crystal & space group & theory & cell volume per atom [Å3/atom] & lab value \\
\hline
Pt8Cu5Al2 & I-4, #82 & r2SCAN & 13.9 & - \\
cubic SrZrO3 & Pm-3m & HSE06 & 14.2 & SrZrO3 (Pnma): volume = 13.79 Å³/atom (diffraction) \\
Ac5Pt3 & P63/mcm, #193 & r2SCAN+rVV10 & 30.8 & - \\
KLi2MnF6 & P-1, #2 & r2SCAN+U & 13.1 & - \\